Simulation summary

Al3As4RbSn (P3m1) was studied in a learned potential, on slabs that it relaxed and DFT didn't, where its mean surface energy of the equilibrium shape, from slabs that a learned potential relaxed and DFT didn't equals 0.77 J/m², its share of the equilibrium shape on its main form of face, from slabs that a learned potential relaxed and DFT didn't equals 37 %, its flatness of the equilibrium shape, from slabs that a learned potential relaxed and DFT didn't equals 1.26, its elongation of the equilibrium shape, from slabs that a learned potential relaxed and DFT didn't equals 1 and its sphericity of the equilibrium shape, from slabs that a learned potential relaxed and DFT didn't equals 0.92.

Within DFT-r2SCAN, As2H7Si2 (P-1) is found to have a formation energy of 0.0 eV per atom.

The (201) surface of Sc2AlSi2 (P4/mbm) was studied in DFT-r2SCAN, where its work function equals 4.0 eV.

Within DFT-r2SCAN, Au6N3Ti4 (P4/mmm) (remark: the magnetic order is undecided) is found to have a largest atomic moment of 0.75 μB, a magnetisation of 0.00 T, a size of the spin polarisation at Fermi level of 0.00 % and a lead of parallel spins over the best other order of 0.0 meV per magnetic atom.

A neutral vacant O site in Ag2O11Ta4 (R-3c) was studied in DFT-HSE06, where its change of the net moment by a vacancy equals 0.00 μB.

HoInTe2 (R-3m) was studied in r²SCAN+rVV10, where its formation energy equals -1.1 eV per atom.

Within DFT-r2SCAN, In5MgPd6 (Cmmm) is found to have a magnetic moment of 0.0 μB per atom.

anatase titania was studied in r²SCAN+U, where its shear modulus equals 62 GPa and its Young's modulus equals 170 GPa. In experiments on TiO2 (rutile, P42/mnm), the shear modulus is 115 GPa and the Young's modulus is 290 GPa.

Within HSE06 (on a learned potential's structures, which DFT didn't relax again where its forces were small, with any size correction from that potential's own relaxations, and in HSEsol's lattice), calcium pyroantimonate (Fd-3m) (ion: Cu, by: interstitial, directions: 1) is found to have a migration barrier for interstitial Cu along the easiest path, by HSE06 of 2.44 eV.

ordered ZrNbSi2SbSe0.5S0.5 (P4mm) was studied in DFT-r2SCAN, where its density equals 6.39 g/cm³, its energy above competing phases equals 19 meV/atom, its cohesive energy equals 5.31 eV/atom and its states at Fermi level equals 0.16 per eV per atom.

BiO4Y (Pbcm) was studied in HSE06+D3, where its magnetic moment equals 0.0 μB per atom.

CaO12Sn3Ti4 (P-1) was studied in DFT-PBEsol, where its formation energy equals -2.6 eV per atom.

Within DFT-r2SCAN, AlCuZn2 (Pmm2) is found to have a density of 6.77 g/cm³, an energy above competing phases of 65 meV/atom, a cohesive energy of 2.67 eV/atom and a states at Fermi level of 0.19 per eV per atom.

CuS3V (Pnma) (temperature: 300) was studied in Boltzmann equation in PET-MAD, on a structure that the potential relaxed and DFT didn't, where its mean lattice thermal conductivity at 300 K by the Boltzmann equation in a learned potential equals 2.67 W/(m K), its lattice thermal conductivity in its best direction at 300 K by the Boltzmann equation in a learned potential equals 4.66 W/(m K), its lattice thermal conductivity in its worst direction at 300 K by the Boltzmann equation in a learned potential equals 1.59 W/(m K), its ratio of the best direction's lattice thermal conductivity to the worst's at 300 K by the Boltzmann equation in a learned potential equals 2.93, its mean lattice thermal conductivity with one isotope of each element at 300 K by the Boltzmann equation in a learned potential equals 2.68 W/(m K) and its mean width of the phonons, as a share of their frequency, at 300 K by the Boltzmann equation in a learned potential equals 2.87 %.

Within an estimate of Ce³⁺'s light (PBEsol ΔSCF and a learned potential's force constants), Gd(C2H3O2)2(HCO2)·2H2O (P21/m) is found to have an estimated Stokes shift of Ce³⁺ of 0.42 eV and an estimated width of each of Ce³⁺'s two emission bands at 300 K of 288 meV.

Within DFT-r2SCAN, CeMnSi (P4/nmm) is found to have a density of 5.88 g/cm³, an energy above competing phases of -59 meV/atom, a cohesive energy of 4.55 eV/atom and a states at Fermi level of 0.36 per eV per atom.